r²SCAN+rVV10 gives HgI2-type ZnCl2 a mean atomic volume of 24 A^3/atom. When ZnCl2 (P21/c) is measured, the volume is 25.33 Å³/atom (diffraction).
r2SCAN gives NbFeAl in P-62m a mean atomic volume of 15 A^3/atom.
r2SCAN predicts that Sc3VC3 in Cmcm has a mean atomic volume of 14 A^3/atom.
r²SCAN+rVV10 predicts that C7H13CoN12 in P-1 has a mean atomic volume of 9 A^3/atom.
r2SCAN predicts that Ca3EuN2I2 in P3m1 has a mean atomic volume of 23 A^3/atom.
r²SCAN+rVV10 predicts that TlAc2US6 in R3 has a mean atomic volume of 30 A^3/atom.
r2SCAN predicts that CrFe2Ni in I4/mmm has a mean atomic volume of 12 A^3/atom.
r2SCAN gives PbMgHgF6 in P-31c a mean atomic volume of 16 A^3/atom.
r2SCAN gives HfZr2 in Cmcm a mean atomic volume of 23 A^3/atom.
r²SCAN+rVV10 gives C6H15N3OP2 in P-3 a mean atomic volume of 9 A^3/atom. In the lab, it shows a volume of 9.28 Å³/atom (173 K, diffraction).
r²SCAN+rVV10 gives TaTe4I in P-1 a mean atomic volume of 33 A^3/atom.
r2SCAN gives CuGaF5 in Immm a mean atomic volume of 12 A^3/atom.